First-principles data

compound	symmetry	case	theory	result	measured
PtFe4	I4/mmm	-	DFT-PBEsol	lowest optical-branch frequency at the BZ center (negative for an imaginary mode) 118.9 cm-1	-
NbTi₂CP₂	P3m1	-	SevenNet-l3i5 (machine-learned potential)	G_VRH 69.49 GPa; E_Hill 182.5 GPa; elastic stiffness constant C11 238.2 GPa; elastic stiffness constant C12 84.33 GPa; elastic stiffness constant C13 148.6 GPa; elastic stiffness constant C33 248.2 GPa	-
YGa2N3	Cm	at 7.5 GPa	PET-OMAD-S (machine-learned potential)	cell volume per atom 12.7 Å3/atom	-
Mo₃WN₄	C2/m	-	DFT-PBEsol	theoretical bandgap energy 0.00 eV	-
Mg2Cd4Se3Te3	P3m1	-	DFT-PBE	cell volume per atom 32.5 Å3/atom	-
Ba3NBi	Pm-3m	-	DFT-PBEsol	density 6.290 g cm⁻³; avg. NN distance rNN 2.985 Å; unit-cell parameter a 5.514 Å; mean bond length between the Bi site and its 12 nearest neighbours 3.899 Å	-
CoCuIn	P3m1	-	DFT-PBE	electronic DOS in a window of about ±0.2 eV centered on the Fermi energy 0.996 states/eV per atom; avg. Fermi velocity vF 2.706 10⁵ m/s; degree of spin polarisation around EF -61.69 %; largest single-site spin moment (m_max) 1.306 Bohr magnetons	-
ZnNa₂Se₂	Ibam	lattice parameters set to Na₂ZnS₂ values	HSE06@PBE	theoretical bandgap energy 3.04 eV	unstrained ZnNa2Se2 (Ibam): band gap 2.9 eV (powder, diffuse reflectance)